zinc blende CdSe in F-43m, #216 was studied in PBEsol, where its shear modulus (VRH average) equals 15.61 GPa, its Young's modulus (Voigt–Reuss–Hill average) equals 42.62 GPa, its elastic tensor component C11 equals 64.57 GPa, its elastic tensor component C12 equals 46.56 GPa, its elastic tensor component C44 equals 22.57 GPa and its highest Γ-point phonon frequency of the simulation cell equals 183.5 cm-1. Experiment gives CdSe (F-43m) a Young's modulus of 53 GPa (film, on GaSb (211)B substrate, nanoindentation). Experiment gives CdSe (P63mc) a shear modulus of 15.29 GPa (polycrystal, 295 K, from pulse-echo speeds of sound).

Within PET-OMat-S (machine-learned potential), K4ZnAsP in R3m is found to have a shear modulus (VRH average) of 7.37 GPa, a Young's modulus (Voigt–Reuss–Hill average) of 19.09 GPa and a highest Γ-point phonon frequency of the simulation cell of 379.3 cm-1.

Th2SiGeO8 in I-4m2 was studied in MACE-MPA-0 (machine-learned potential), where its shear modulus (VRH average) equals 57.95 GPa, its Young's modulus (Voigt–Reuss–Hill average) equals 154.3 GPa, its highest Γ-point phonon frequency of the simulation cell equals 836.8 cm-1, its E_mix (ref. ThGeO4 and ThSiO4, both I41/amd) equals 1.386 meV/atom, its ν (Hill average) equals 0.331 and its longitudinal sound velocity v_l (polycrystalline) equals 5.837 km/s.

Re2SbS2 in P21/m, #11 was studied in MACE-MPA-0 (machine-learned potential), where its shear modulus (VRH average) equals 45.09 GPa, its Young's modulus (Voigt–Reuss–Hill average) equals 114.2 GPa, its highest Γ-point phonon frequency of the simulation cell equals 369.1 cm-1, its ν (Hill average) equals 0.267, its longitudinal sound velocity v_l (polycrystalline) equals 3.762 km/s and its polycrystalline shear wave velocity equals 2.122 km/s.

In2ScAlN4 in P2/m was studied in PET-OMat-S+D3(BJ) (machine-learned potential), where its shear modulus (VRH average) equals 111.7 GPa, its Young's modulus (Voigt–Reuss–Hill average) equals 282.1 GPa, its highest Γ-point phonon frequency of the simulation cell equals 634.5 cm-1, its ν (Hill average) equals 0.263, its longitudinal sound velocity v_l (polycrystalline) equals 7.259 km/s and its polycrystalline shear wave velocity equals 4.114 km/s.

Within MACE-MPA-0 (machine-learned potential), normal spinel Zn2SnO4 is found to have a shear modulus (VRH average) of 48.62 GPa, a Young's modulus (Voigt–Reuss–Hill average) of 131.8 GPa, an elastic tensor component C11 of 189.6 GPa, an elastic tensor component C12 of 134.1 GPa, an elastic tensor component C44 of 70.81 GPa and a ν (Hill average) of 0.356.

GaAl2PAs2 in Cm was studied in GFN1-xTB (tight binding), where its shear modulus (VRH average) equals 32.37 GPa, its Young's modulus (Voigt–Reuss–Hill average) equals 83.36 GPa, its ν (Hill average) equals 0.288 and its Vickers hardness (empirical model) equals 4.888 GPa.

AlB3P4 in P-43m was studied in LDA, where its shear modulus (VRH average) equals 105.3 GPa, its Young's modulus (Voigt–Reuss–Hill average) equals 253.3 GPa, its elastic tensor component C11 equals 254.4 GPa, its elastic tensor component C12 equals 85.79 GPa and its elastic tensor component C44 equals 122.2 GPa.

Within Stillinger-Weber (force field), Cd5S3SeTe in R3m, #160 is found to have a shear modulus (VRH average) of 32.39 GPa, a Young's modulus (Voigt–Reuss–Hill average) of 81.30 GPa, an elastic tensor component C11 of 99.95 GPa, an elastic tensor component C12 of 33.71 GPa, an elastic tensor component C13 of 31.10 GPa and an elastic tensor component C33 of 106.3 GPa.

Within SevenNet-l3i5 (machine-learned potential), Cd4Te3Se in P-43m is found to have a shear modulus (VRH average) of 12.34 GPa, a Young's modulus (Voigt–Reuss–Hill average) of 33.24 GPa, an E_mix (ref. CdTe and CdSe, both F-43m) of 10.69 meV/atom, a ν (Hill average) of 0.346, a longitudinal sound velocity v_l (polycrystalline) of 3.107 km/s and a polycrystalline shear wave velocity of 1.507 km/s.

Within PET-OMat-S (machine-learned potential), Hf2ZrTiN4 in C2/m, #12 is found to have a shear modulus (VRH average) of 138.0 GPa, a Young's modulus (Voigt–Reuss–Hill average) of 348.0 GPa, a ν (Hill average) of 0.261, a longitudinal sound velocity v_l (polycrystalline) of 6.500 km/s, a polycrystalline shear wave velocity of 3.698 km/s and a θ_D from the mean sound velocity of 544.5 K.

Within PBE, Ge (remark: doubtful) is found to have a shear modulus (VRH average) of 42.69 GPa, a Young's modulus (Voigt–Reuss–Hill average) of 103.5 GPa, a ν (Hill average) of 0.212, a longitudinal sound velocity v_l (polycrystalline) of 4.822 km/s, a polycrystalline shear wave velocity of 2.913 km/s and a θ_D from the mean sound velocity of 332.5 K. When Ge (Fd-3m) is measured, the shear modulus is 52 GPa (diamond cubic, 300 K, square root of c44(c11-c12)/2 from single-crystal constants), the Young's modulus is 138 GPa, the Poisson's ratio is 0.28, the longitudinal speed of sound is 5400 m/s, the transverse speed of sound is 3.18 km/s (298 K, quasi-isotropic) and the Debye temperature is 370 K (diamond structure, approximate value).

Co2Ni2Cu in R-3m, #166 was studied in EAM (force field), where its shear modulus (VRH average) equals 71.42 GPa, its Young's modulus (Voigt–Reuss–Hill average) equals 187.2 GPa, its elastic tensor component C11 equals 289.5 GPa, its elastic tensor component C12 equals 117.9 GPa, its elastic tensor component C13 equals 91.03 GPa and its elastic tensor component C33 equals 304.5 GPa.

Hg2ZnSeTe2 in I-4m2 was studied in PET-MAD-S 1.6 (machine-learned potential), where its shear modulus (VRH average) equals 16.49 GPa, its Young's modulus (Voigt–Reuss–Hill average) equals 44.00 GPa, its elastic tensor component C11 equals 69.50 GPa, its elastic tensor component C12 equals 23.26 GPa, its elastic tensor component C13 equals 38.49 GPa and its elastic tensor component C33 equals 57.82 GPa.

Y9Sc2InN12 in C2/m, #12 was studied in PET-OMAD-S (machine-learned potential), where its shear modulus (VRH average) equals 115.8 GPa, its Young's modulus (Voigt–Reuss–Hill average) equals 282.9 GPa, its highest Γ-point phonon frequency of the simulation cell equals 580.1 cm-1, its E_mix (ref. Y3ScN4 and Y3InN4, both R-3m) equals 5.442 meV/atom, its ν (Hill average) equals 0.221 and its longitudinal sound velocity v_l (polycrystalline) equals 7.364 km/s.

Within Stillinger-Weber (force field), Cd9Zn2HgS12 in Cm, #8 is found to have a shear modulus (VRH average) of 37.93 GPa, a Young's modulus (Voigt–Reuss–Hill average) of 95.04 GPa, a highest Γ-point phonon frequency of the simulation cell of 420.0 cm-1, an E_mix (ref. Cd3ZnS4 and Cd3HgS4, both Cm) of -0.956 meV/atom, a ν (Hill average) of 0.253 and a longitudinal sound velocity v_l (polycrystalline) of 4.794 km/s.

Within PBEsol+U, HfGeZrTiO8 in P2, #3 is found to have a shear modulus (VRH average) of 52.10 GPa, a Young's modulus (Voigt–Reuss–Hill average) of 142.9 GPa, a highest Γ-point phonon frequency of the simulation cell of 807.4 cm-1, an E_mix (ref. Hf2ZrTiO8 and Ge2ZrTiO8, both C222) of 9.146 meV/atom, a ν (Hill average) of 0.371 and a longitudinal sound velocity v_l (polycrystalline) of 6.668 km/s.

Ti4CdAlC2 in P-6m2, #187 was studied in PET-OMat-S (machine-learned potential), where its shear modulus (VRH average) equals 78.56 GPa, its Young's modulus (Voigt–Reuss–Hill average) equals 194.3 GPa, its elastic tensor component C11 equals 267.6 GPa, its elastic tensor component C12 equals 73.11 GPa, its elastic tensor component C13 equals 46.12 GPa and its elastic tensor component C33 equals 246.2 GPa.

Zn6WTeN8 in Pm was studied in PET-OMat-S (machine-learned potential), where its shear modulus (VRH average) equals 65.04 GPa, its Young's modulus (Voigt–Reuss–Hill average) equals 167.8 GPa, its highest Γ-point phonon frequency of the simulation cell equals 843.5 cm-1, its E_mix (ref. Zn3WN4 and Zn3TeN4, both Pmn21) equals 0.014 meV/atom, its ν (Hill average) equals 0.290 and its longitudinal sound velocity v_l (polycrystalline) equals 5.770 km/s.

Within PET-MAD-S 1.6 (machine-learned potential), ZrTi4N5 in I4/mmm, #139 is found to have a shear modulus (VRH average) of 146.2 GPa, a Young's modulus (Voigt–Reuss–Hill average) of 364.9 GPa, an elastic tensor component C11 of 427.7 GPa, an elastic tensor component C12 of 205.0 GPa, an elastic tensor component C13 of 99.31 GPa and an elastic tensor component C33 of 511.9 GPa.

Within PBEsol, Li2AgNbS4 in P-42m is found to have a shear modulus (VRH average) of 8.39 GPa, a Young's modulus (Voigt–Reuss–Hill average) of 21.34 GPa, a highest Γ-point phonon frequency of the simulation cell of 461.2 cm-1, a ν (Hill average) of 0.272, a longitudinal sound velocity v_l (polycrystalline) of 3.162 km/s and a polycrystalline shear wave velocity of 1.771 km/s.

Ti3InO6 in R3, #146 was studied in MACE-MPA-0 (machine-learned potential), where its shear modulus (VRH average) equals 54.56 GPa, its Young's modulus (Voigt–Reuss–Hill average) equals 147.3 GPa, its highest Γ-point phonon frequency of the simulation cell equals 603.2 cm-1, its E_mix (ref. Ti2O3 and In2O3, both R-3c) equals 21.52 meV/atom, its ν (Hill average) equals 0.349 and its longitudinal sound velocity v_l (polycrystalline) equals 6.723 km/s.

Within PBE, YLuO3 in R3c, #161 is found to have a shear modulus (VRH average) of 69.26 GPa, a Young's modulus (Voigt–Reuss–Hill average) of 179.5 GPa, an elastic tensor component C11 of 269.9 GPa, an elastic tensor component C12 of 129.4 GPa, an elastic tensor component C13 of 91.72 GPa and an elastic tensor component C33 of 187.5 GPa.

CaBe2CS in P3m1, #156 was studied in PET-OMat-S (machine-learned potential), where its shear modulus (VRH average) equals 69.51 GPa, its Young's modulus (Voigt–Reuss–Hill average) equals 166.9 GPa, its elastic tensor component C11 equals 195.9 GPa, its elastic tensor component C12 equals 44.65 GPa, its elastic tensor component C13 equals 39.94 GPa and its elastic tensor component C33 equals 194.3 GPa.